First-principles data

Q: What does HSE06 give for BaSr3PBr5 in Imm2?
A: The atomic volume is 35.7 Å³ per atom.

Task: estimate the MACE-MPA-0 (machine-learned potential) result for Ir8In in I4/mmm.
Answer: arithmetic mean of the Voigt and Reuss shear moduli 146.2 GPa, modulus of elasticity (Hill average) 382.3 GPa, single-crystal elastic constant C11 517.6 GPa, single-crystal elastic constant C12 210.6 GPa, single-crystal elastic constant C13 251.7 GPa and single-crystal elastic constant C33 515.9 GPa

Task: estimate the MS-PBEl result for Mn_Ir in NaMgIrH6 in F-43m (1 in 4).
Answer: substitutional energy 2.68 eV

Q: What does PET-OMat-S (machine-learned potential) give for MgGa2GeN4 (100) in I-42m (4.6 Å film)?
A: The surface energy per unit area is 2.77 J m⁻².

Task: estimate the PBEsol result for N substituting for C (next to 6 Zr) in ZrTaCSn in P-3m1 (1 in 8).
Answer: substitutional energy -1.75 eV

Task: estimate the PET-OMAD-S+D3(BJ) (machine-learned potential) result for InAl2Ga3Se5S in Cm.
Answer: arithmetic mean of the Voigt and Reuss shear moduli 21.51 GPa, modulus of elasticity (Hill average) 54.17 GPa, maximum phonon frequency at Γ (simulation cell) 391.3 1/cm, excess enthalpy over a mechanical mixture of Cm InGa5Se5S and Cm InAl5Se5S -6.848 meV atom⁻¹ and Hill-averaged Poisson ratio 0.260

Q: What does PBEsol give for neutral V_As (next to 3 Co, 1 Pd and 4 Ti) in Ti3Co2Pd2As4 in Pm (33-atom cell)?
A: The density of electronic states g(E) within roughly 0.4 eV on either side of the Fermi level is 0.721 states/eV per atom, the spin polarization near the Fermi level is -6.41 %, the M_tot per cell is 2.155 μB and the largest single-site spin moment (m_max) is 0.611 μB.

Q: What does HISS give for Sn substituting for Se in chalcopyrite AgGaSe2 in I-42d (1 in 16)?
A: The calculated maximum gap around the Fermi energy is 0.789 eV and the calculated E_LUMO − E_HOMO is 0.789 eV.
Experiment gives undoped AgGaSe2 (I-42d) a band gap of 1.8 eV (powder, optical band gap).

Q: What does LDA give for AgHS (110) in Ama2 (10.8 Å film)?
A: The E_vac − E_CBM is 3.90 eV.

Q: What does HSE12 give for Zn3In in Cmcm?
A: The density of electronic states g(E) within roughly 0.2 eV on either side of the Fermi level is 0.215 states/eV per atom.

Task: estimate the r2SCAN+SOC result for Zr_Ti in TiS in P-6m2 (1 in 18).
Answer: density of electronic states g(E) within roughly 0.4 eV on either side of the Fermi level 0.271 states/eV per atom

Task: estimate the PBEsol result for CoPtF6 in R-3.
Answer: largest single-site spin moment (m_max) 2.586 μB

Q: What does r2SCAN+rVV10 give for Cd_In (next to 6 Cu) in CoCuIn2 in P6/mmm (1 in 18)?
A: The density of electronic states g(E) within roughly 0.4 eV on either side of the Fermi level is 0.354 states/eV per atom, the spin polarization near the Fermi level is -27.29 % and the largest single-site spin moment (m_max) is 1.644 μB.

Task: estimate the PBEsol result for a neutral Ti vacancy in TiTaNbIr in F-43m (32-atom cell).
Answer: density of electronic states g(E) within roughly 0.4 eV on either side of the Fermi level 0.822 states/eV per atom

Task: estimate the r2SCAN result for neutral V_O (next to 2 Hf and 1 Nb) in TiHf2NbO8 in Cmmm (24-atom cell) (remark: doubtful: the cell's symmetry or starting geometry may have kept it from a lower structure).
Answer: largest single-site spin moment (m_max) 0.491 μB

Q: What does MGGAC give for neutral V_Si in SrAl3Si in I4mm (45-atom cell)?
A: The density of electronic states g(E) within roughly 0.4 eV on either side of the Fermi level is 0.287 states/eV per atom.

Task: estimate the HISS result for CoOsF6 (11-20) in R-3 (7.8 Å film).
Answer: E_vac − E_CBM 5.75 eV

Task: estimate the HSE06 result for a neutral H interstitial in Hf2ZrPd9 in P4/mmm (24-atom cell, from the pure elements) (remark: doubtful: it includes the strain energy of another functional's geometry).
Answer: defect formation enthalpy ΔH_f 0.67 eV

Task: estimate the LDA (VWN) result for W_Co in delafossite PdCoO2 in R-3m (25% W).
Answer: density of electronic states g(E) within roughly 0.4 eV on either side of the Fermi level 0.631 states/eV per atom

Q: What does r2SCAN+SOC give for a neutral Pb interstitial in SrCaPb2Te4 in P2/m (32-atom cell, from the pure elements) (remark: doubtful: it includes the strain energy of another functional's geometry)?
A: The defect formation enthalpy ΔH_f is 2.26 eV.

Q: What does PET-OMat-S (machine-learned potential) give for RuNi (11-20) in P3m1 (6.6 Å film)?
A: The surface energy per unit area is 2.56 J m⁻².

Task: estimate the r2SCAN result for Mg_Pd in MoSi2-type Ti2Pd in I4/mmm (1 in 9).
Answer: a-axis length 3.080 angstrom, c lattice constant 10.21 angstrom, mean dopant-site bond length (CN = 8) 2.792 angstrom and change in average atomic volume 1.303 %

Task: estimate the Hartree-Fock result for CaMg3C6 in Pm.
Answer: polycrystalline transverse sound velocity 4.306 km/s and Debye temperature derived from elastic moduli 589.3 K

Task: estimate the PBEsol result for CoRhF6 (11-20) in R-3 (12.4 Å film).
Answer: density of electronic states g(E) within roughly 0.2 eV on either side of the Fermi level 0.607 states/eV per atom, spin polarization near the Fermi level -92.32 % and largest single-site spin moment (m_max) 2.805 μB